| crystal | space group | case | method | remark | result | experiment |
|---|---|---|---|---|---|---|
| L21 CeAu2In | - | - | DFT-LDA | - | magnetization M 0.1 μ_B/atom | - |
| orthorhombic Zr2WRu3Si3 | Amm2 | - | DFT-LDA | - | D(E) averaged from about 0.2 eV below to about 0.2 eV above EF 0.570 states/eV per atom | - |
| orthorhombic ordered Mg0.25Zn0.75S0.25Te0.75 | Amm2 | - | AM05 | doubtful: it includes the strain energy of another functional's geometry | ΔHf -0.5 eV atom⁻¹ | - |
| monoclinic CuCdAlSe3 | Cm | - | DFT-LDA | doubtful: the gap is so narrow that the bands may be crossed or inverted | calculated minimum direct band gap 0.080 eV | - |
| cubic Ca2Ta2O7 | Fd-3m | uniaxially strained by -1.6% along [111] | GGA-PBEsol | - | calculated Eg 2.3 eV | - |
| trigonal Ba3Sc2HfO9 | P-3m1 | ε_biax = -1% in the (0001) plane | vdW-DF-cx | - | calculated Eg 0.0 eV | - |
| monoclinic SbSe2 | C2/m | initial structure: C2/m | r²SCAN+D3(BJ) | - | ΔHf -0.2 eV atom⁻¹ | - |
| CdZn5Se2Te4 | P3m1 | - | GGA-PBEsol | - | ΔHf -0.4 eV atom⁻¹ | - |
| Ge4SnS3Se2 | I4/mmm | at 1 GPa | PET-OMat-S (machine-learned potential) | - | volume 22 Å3/atom | - |
| monoclinic Ti4Mo3 | Cm | - | r²SCAN | - | lattice constant a 10.04 angstrom; lattice parameter b 3.172 angstrom; lattice parameter c 7.190 angstrom; density 7.038 g cm⁻³; mean NN distance 2.653 angstrom; ∠(a, c) of the conventional cell 98.96 degrees | - |
| Ti3Pd5 | P4/mmm | -2.4% uniaxial strain along [100] | HSE03 | - | calculated Eg 0.0 eV | - |
| hexagonal RbLiWO4 | P63 | - | AM05 | - | ΔHf -2.3 eV atom⁻¹ | - |
| hexagonal NbS | P-6m2 | uniaxially strained by -0.75% along [1-100] | SCAN+rVV10 | - | volume 15 Å3/atom | unstrained NbS (P-6m2): volume = 15.55 Å³/atom (diffraction) |
| tetragonal MnFe3Te4 | P-42m | - | PBEsol+DMFT | - | largest long-lived d-shell local moment in the paramagnetic state 3.048 Bohr magnetons; largest instantaneous d-shell moment m_inst 3.352 Bohr magnetons | - |
| cubic ZrPdAuTl | F-43m | - | r²SCAN | - | ΔHf -0.4 eV atom⁻¹ | - |
| trigonal Ru6PtNi2 | P-3m1 | - | PET-OMat-S (machine-learned potential) | - | volume 14 Å3/atom | - |